We ran TPSS on AgHgS (Ima2) and found that its onset of strong absorption (10 per μm) is 1.686 eV, its reflectance at 589 nm is 40.02 %, its refractive index at 589 nm is 3.925, its extinction coefficient at 589 nm is 1.384, its refractive index at 193 nm is 1.380 and its extinction coefficient at 193 nm is 1.716.
When orthorhombic Pb1 S1 (Cmcm) is calculated with LDA, the onset of strong absorption (10 per μm) is 1.572 eV, the reflectance at 589 nm is 47.37 %, the refractive index at 589 nm is 5.034, the refractive index at 193 nm is 0.859 and the extinction coefficient at 193 nm is 1.914. Experiment gives Pb1 S1 (Fm-3m) a refractive index of 4.19 (at 6000 nm).
We ran r²SCAN on tetragonal Al1 Cu1 Se4 Sn1 (I-4) and found that its onset of strong absorption (10 per μm) is 1.651 eV, its reflectance at 589 nm is 23.75 %, its refractive index at 589 nm is 2.663, its extinction coefficient at 589 nm is 0.743, its refractive index at 193 nm is 2.250 and its extinction coefficient at 193 nm is 1.991.
When monoclinic K2 Se1 Sn1 Te1 (P2₁/m) is calculated with r²SCAN (remark: doubtful), the onset of strong absorption (10 per μm) is 1.675 eV and the reflectance at 589 nm is 18.12 %.
When cinnabar HgTe is calculated with LAK, the onset of strong absorption (10 per μm) is 2.160 eV, the reflectance at 589 nm is 39.03 %, the refractive index at 589 nm is 4.306, the extinction coefficient at 589 nm is 0.313, the refractive index at 193 nm is 0.996 and the extinction coefficient at 193 nm is 1.468. Measurements on HgTe (F-43m) find a refractive index of 3.7.
We ran r2SCAN+rVV10 on orthorhombic O1 Sn1 (Pca2₁) (+3% uniaxial deformation along [100]) and found that its onset of strong absorption (10 per μm) is 2.964 eV, its reflectance at 589 nm is 23.46 %, its refractive index at 589 nm is 2.877, its extinction coefficient at 589 nm is 0.066, its refractive index at 193 nm is 1.546 and its extinction coefficient at 193 nm is 1.221. Measurements on unstrained O1 Sn1 (P4/nmm) find a refractive index of 2.78 (at 589 nm).
We ran r²SCAN on cubic Cl6 Fr2 Te1 (Fm-3m) and found that its onset of strong absorption (10 per μm) is 3.186 eV, its reflectance at 589 nm is 12.98 %, its refractive index at 589 nm is 2.127, its extinction coefficient at 589 nm is 0.000, its refractive index at 193 nm is 0.186 and its extinction coefficient at 193 nm is 0.428.
When orthorhombic Ga2 Mg1 N4 Sn1 (Pmm2) is calculated with PBEsol, the onset of strong absorption (10 per μm) is 2.614 eV, the reflectance at 589 nm is 21.57 %, the refractive index at 589 nm is 2.687, the extinction coefficient at 589 nm is 0.333, the refractive index at 193 nm is 2.359 and the extinction coefficient at 193 nm is 1.532.
We ran HSE06 on rhombohedral Ir1 La6 O12 (R-3) ((0001) plane strained biaxially by +2%) (remark: doubtful: the run may have ended in a false, metastable or unconverged electronic or spin state) and found that its onset of strong absorption (10 per μm) is 1.537 eV, its reflectance at 589 nm is 18.46 %, its refractive index at 589 nm is 1.952, its extinction coefficient at 589 nm is 0.928, its refractive index at 193 nm is 2.530 and its extinction coefficient at 193 nm is 0.972.
When tetragonal Al2 As3 Ga2 N1 (P-4m2) ((001) plane strained biaxially by +0.75%) is calculated with N12-SX, the onset of strong absorption (10 per μm) is 2.268 eV, the reflectance at 589 nm is 30.16 %, the refractive index at 589 nm is 3.416, the extinction coefficient at 589 nm is 0.256, the refractive index at 193 nm is 2.123 and the extinction coefficient at 193 nm is 2.991.
We ran PBEsol on andalusite (Al₂SiO₅) and found that its onset of strong absorption (10 per μm) is 6.857 eV, its reflectance at 589 nm is 6.855 %, its refractive index at 589 nm is 1.709, its extinction coefficient at 589 nm is 0.000, its refractive index at 193 nm is 1.971 and its extinction coefficient at 193 nm is 0.105. When it is measured, the refractive index is 1.638 (andalusite, single crystal, at 589 nm, mean of principal indices).
When triclinic Ca1 Nb1 O6 V1 (P1) is calculated with Hartree-Fock, the onset of strong absorption (10 per μm) is 12.50 eV, the reflectance at 589 nm is 6.265 %, the refractive index at 589 nm is 1.668, the extinction coefficient at 589 nm is 0.000, the refractive index at 193 nm is 1.740 and the extinction coefficient at 193 nm is 0.000.
We ran r²SCAN on trigonal Mg1 O6 Si2 Zn1 (P3m1) (keeping the CdZnSi₂O₆ lattice) and found that its onset of strong absorption (10 per μm) is 3.628 eV, its reflectance at 589 nm is 11.31 %, its refractive index at 589 nm is 2.013, its extinction coefficient at 589 nm is 0.026, its refractive index at 193 nm is 1.924 and its extinction coefficient at 193 nm is 0.451.
We ran GW (G0W0 from r2SCAN) on rhombohedral La1 O1 Si1 (R-3m) and found that its onset of strong absorption (10 per μm) is 1.957 eV, its reflectance at 589 nm is 31.90 %, its refractive index at 589 nm is 3.501, its extinction coefficient at 589 nm is 0.550, its refractive index at 193 nm is 1.861 and its extinction coefficient at 193 nm is 1.580.
We ran r²SCAN on rhombohedral LaAlO3 (R-3c) (+4.5% shear strain between [0001] and [11-20]) and found that its onset of strong absorption (10 per μm) is 5.376 eV, its reflectance at 589 nm is 12.79 %, its refractive index at 589 nm is 2.113, its extinction coefficient at 589 nm is 0.000, its refractive index at 193 nm is 2.459 and its extinction coefficient at 193 nm is 0.885. When unstrained LaAlO3 (R-3c) is measured, the refractive index is 2 (at 1240 nm, spectroscopic ellipsometry).
When tetragonal Ge1 Hg2 Te4 (I-42m) is calculated with GW (G0W0 from r2SCAN), the onset of strong absorption (10 per μm) is 1.919 eV, the reflectance at 589 nm is 39.19 %, the refractive index at 589 nm is 4.093, the extinction coefficient at 589 nm is 0.993, the refractive index at 193 nm is 1.685 and the extinction coefficient at 193 nm is 1.780.